First-principles data

Compound & Space group & System & Theory & Remark & Result & expt. \\
\hline
Mg3Hf2O7 & Cmc21 & biaxial ε_∥ = +3%, (001) plane & MACE-MPA-0 (machine-learned potential) & - & volume 12.1 Å³/atom & - \\
t-zirconium dioxide & - & - & r²SCAN & - & volume 11.3 Å³/atom & volume = 11.16 Å³/atom (diffraction) \\
Hf2GeSiO8 & Pm & +4.5% shear deformation between [001] and [010] & GGA-PBEsol & - & mean distance to the nearest neighbour 1.892 Å; shortest distance from Ge to its first shell of neighbours 1.887 Å; longest distance from Ge to its first shell of neighbours 2.010 Å & - \\
NiCu3 & Cmmm & under 3 GPa & SCAN & - & density of states within about 0.2 eV of the Fermi level 0.479 states/eV per atom; mean Fermi velocity 5.813 10⁵ m/s & - \\
Al3P2As & C2221 & - & GGA-PBEsol & doubtful & mean electron mass 0.31 m_e & - \\
HfSnS2Te2 & P3m1 & biaxial ε_∥ = -1%, (0001) plane & PBE+D3(BJ) & - & volume 26.0 Å³/atom & - \\
AgBiSCl2 & Cmcm & - & PET-OMAD-S+D3(BJ) (machine-learned potential) & - & energy of formation -0.72 eV/atom & - \\
Nb3Ir3SnGeSi2 & Pm & - & PET-OMat-S (machine-learned potential) & - & bulk modulus 171 GPa & - \\
Cu4CoPtNi2 & P4mm & - & PET-OMat-S (machine-learned potential) & - & bulk modulus 175 GPa & - \\
Bi7Br3 & C2/m & - & PBE+D3(BJ) & - & energy of formation -0.19 eV/atom & - \\
TaNbP2 & Pm & - & PET-OMAD-S (machine-learned potential) & - & bulk modulus 164 GPa & - \\
KLaSn2O6 & Fm-3m & - & r²SCAN+rVV10 & doubtful: it includes the strain energy of another functional's geometry & energy of formation -2.40 eV/atom & - \\